Simulation summary

Within r2SCAN shifted to the HSE06 gap, F2 Mn1 S2 Sr2 [P-4m2] is found to have a refractive index at 589 nm (across c) of 2.10 and a refractive index at 589 nm (along c) of 2.00.
Within DFT-HSE06, Ag1 Fe1 O6 Si2 [C2/c] is found to have a computed band gap of 3.3 eV.
Within r2SCAN+U, Cd1 Cl8 Li2 U1 [P2/m] is found to have a magnetisation of 0.078 T.
RbNa2B6O10Br [Pnma] was studied in DFT-r2SCAN, where its volume equals 13 Å³ per atom. As measured, it has a volume of 12.87 Å³/atom (296 K, diffraction).
Mo1 Sb2 Ti6 [P-62m] was studied in DFT-r2SCAN, where its computed band gap equals 0.0 eV.
Within r2SCAN+U, AcPaMo2O8 [I-4] is found to have a field gradient Vzz (Ac) of -10.3 ×10²¹ V/m² and a field gradient's asymmetry (Ac) of 0.00.
Fe5Rh2Pt [I4/mmm] was studied in DFT-r2SCAN, where its states at the Fermi level per eV per atom of its element (Fe 3d) equals 0.82, its states at the Fermi level per eV per atom of its element (Rh 4d) equals 0.29 and its states at the Fermi level per eV per atom of its element (Pt 5d) equals 0.46.
Within DFT-r2SCAN, Au2Ge3 [P63/mmc] is found to have a states at the Fermi level per eV per atom of its element (Au 5d) of 0.12, a states at the Fermi level per eV per atom of its element (Ge 4s) of 0.088 and a states at the Fermi level per eV per atom of its element (Ge 4p) of 0.38.
FeNi2Pt8 [C2/m] was studied in DFT-r2SCAN, where its sizes of spin moments (with spin-orbit coupling, Fe) equals 3.48 μB, its sizes of spin moments (with spin-orbit coupling, Ni) equals 0.99 μB, its sizes of spin moments (with spin-orbit coupling, Pt) equals 0.32 μB and its net spin moment (with spin-orbit coupling) equals 7.66 μB per formula unit.
Cd1 O6 Os1 Pb2 [P21/c] was studied in DFT-r2SCAN, where its computed band gap equals 0.0 eV.
In1 La1 N1 Y2 [P4/mmm] was studied in DFT-r2SCAN, where its computed band gap equals 0.0 eV.
La1 Ni1 Ru1 Si2 [I-4m2] was studied in DFT-r2SCAN, where its unscreened plasma energy of free electrons equals 4.07 eV, its least unscreened plasma energy over polarisations equals 3.42 eV, its lowest plasmon equals 15.44 eV, its sunlight absorbed by an opaque piece equals 47 %, its daylight through a 10 nm film equals 28 % and its width of hyperbolic range equals 0.00 eV.
Ge1 Hf2 Mn3 [R-3m] was studied in DFT-r2SCAN, where its net magnetic moment equals 0.3 μB per atom.
C22H18F4I2N2S2 [P-1] was studied in r2SCAN+rVV10, where its mean Bader basin volume (C) equals 9.9 Å³, its mean Bader basin volume (H) equals 6.1 Å³, its mean Bader basin volume (N) equals 15.2 Å³, its mean Bader basin volume (S) equals 29.9 Å³, its mean Bader basin volume (I) equals 41.8 Å³ and its mean Bader basin volume (F) equals 15.4 Å³.
C28H12F2I2N4S12 [P-1] was studied in r2SCAN+rVV10, where its mean Bader charge (C) equals 0.05 e, its mean Bader charge (H) equals 0.12 e, its mean Bader charge (N) equals -1.30 e, its mean Bader charge (S) equals 0.27 e, its mean Bader charge (I) equals 0.33 e and its mean Bader charge (F) equals -0.69 e.
Au2 La1 Zn1 [Pnma] was studied in DFT-r2SCAN, where its states at the Fermi level per eV per atom of its element (La 5d) equals 0.94, its states at the Fermi level per eV per atom of its element (La 4f) equals 0.094, its states at the Fermi level per eV per atom of its element (Au 5d) equals 0.047 and its states at the Fermi level per eV per atom of its element (Zn 3d) equals 0.007.
Within DFT-r2SCAN, Y3Zn4Ga4 [Immm] is found to have a nearest neighbours (Zn–Ga) of 2.42 Å, a nearest neighbours (Y–Ga) of 3.09 Å and a nearest neighbours (Y–Zn) of 3.14 Å.
Ti2TaCu [P4/mmm] was studied in DFT-r2SCAN, where its states at the Fermi level per eV per atom of its element (Ti 3d) equals 1.38, its states at the Fermi level per eV per atom of its element (Ta 5d) equals 0.52 and its states at the Fermi level per eV per atom of its element (Cu 3d) equals 0.12.
Within DFT-r2SCAN, Pd8 S1 Sb2 [C2/m] is found to have an electrons per atom (filled shells, Pd 4d) of 9.3, a band centre from the Fermi level (filled shells, Pd 4d) of -3.05 eV, an electrons per atom (filled shells, Sb 5s) of 1.5, a band centre from the Fermi level (filled shells, Sb 5s) of -10.54 eV, an electrons per atom (filled shells, Sb 5p) of 3.2 and a band centre from the Fermi level (filled shells, Sb 5p) of -4.70 eV.
Cu2 F11 Sr1 [I4/mcm] was studied in DFT-r2SCAN, where its field gradient Vzz (Sr) equals 0.018 ×10²¹ V/m², its field gradient's asymmetry (Sr) equals 0.00, its quadrupole coupling size (Sr) equals 0.133 MHz, its highest NQR line (Sr) equals 0.022 MHz, its field gradient Vzz (Cu) equals -10.9 ×10²¹ V/m² and its field gradient's asymmetry (Cu) equals 0.00.
C24H16FeN10Se2 [P-1] was studied in r2SCAN+rVV10, where its mean Bader charge (Fe) equals 1.36 e, its mean Bader charge (C) equals 0.24 e, its mean Bader charge (N) equals -0.87 e, its mean Bader charge (H) equals 0.10 e and its mean Bader charge (Se) equals -0.04 e.
Within DFT-r2SCAN, CaNiGe [I41md] is found to have a quadrupole coupling size (Ni) of 11.8 MHz, a highest NQR line (Ni) of 6.34 MHz, a field gradient Vzz (Ge) of -8.76 ×10²¹ V/m², a field gradient's asymmetry (Ge) of 0.88, a quadrupole coupling size (Ge) of 41.5 MHz and a highest NQR line (Ge) of 6.46 MHz.
Within r2SCAN with spin–orbit coupling, Fe1 Ga2 Rh3 [P-3m1] is found to have a magnetic anisotropy constant of -0.71 MJ/m³, a magnetic anisotropy energy of -0.36 meV per magnetic atom and a spin magnetisation of 0.64 T.
gamma-Ga [Cmcm] was studied in DFT-r2SCAN, where its interband ε2 (0.5 eV) equals 239, its interband ε2 (0.75 eV) equals 151, its interband ε2 (1 eV) equals 111, its interband ε2 (1.25 eV) equals 94, its interband ε2 (1.5 eV) equals 68 and its interband ε2 (2 eV) equals 33.
Within r2SCAN+rVV10, Ag1 Bi2 S4 [Fd-3m] is found to have a colour CIELAB (L*) of 64, a colour CIELAB (a*) of 1, a colour CIELAB (b*) of -4 and a colour CIELAB (C*) of 5.
Zr2Ni3AuAl2 [P3m1] was studied in DFT-r2SCAN, where its nearest neighbours (Ni–Al) equals 2.45 Å, its nearest neighbours (Zr–Ni) equals 2.59 Å and its nearest neighbours (Au–Al) equals 2.60 Å.
Br5 Cs2 Sb1 [I4mm] was studied in r2SCAN+rVV10, where its formation energy equals -1.4 eV per atom. Experiment gives Br5 Cs2 Sb1 (phase not stated) a formation enthalpy of -264.5 kcal/mol (298 K).
Within DFT-r2SCAN, Co1 Ti2 V1 [Fm-3m] is found to have a plasma frequency of 3.50 eV, a rms Fermi velocity of 2.93 ×10⁵ m/s, a resistivity times mean free path of 12.8 ×10⁻¹⁶ Ω m² and a spin polarisation of current of -29 %.
Within DFT-r2SCAN, Sc2HfRh3Ge3 [Amm2] is found to have an absorption of a small sphere in water (400 to 700 nm) of 13 μm²/μm³ and an absorption of a small sphere in water (700 to 1350 nm) of 5.7 μm²/μm³.
Ga6 Pd1 [Cmcm] was studied in DFT-r2SCAN, where its volume equals 18 Å³ per atom.
Within DFT-r2SCAN, Cs3KTe2O8 [P-3m1] is found to have an elastic constant (C11) of 38.8 GPa, an elastic constant (C12) of 14.6 GPa, an elastic constant (C13) of 10.7 GPa, an elastic constant (C33) of 59.2 GPa, an elastic constant (C44) of 9.4 GPa and an elastic constant (C14) of -0.9 GPa.
Au4InSb [Cm] was studied in DFT-r2SCAN, where its states at the Fermi level per eV per atom of its element (Au 5d) equals 0.075, its states at the Fermi level per eV per atom of its element (In 5s) equals 0.13, its states at the Fermi level per eV per atom of its element (In 5p) equals 0.33, its states at the Fermi level per eV per atom of its element (Sb 5s) equals 0.029 and its states at the Fermi level per eV per atom of its element (Sb 5p) equals 0.40.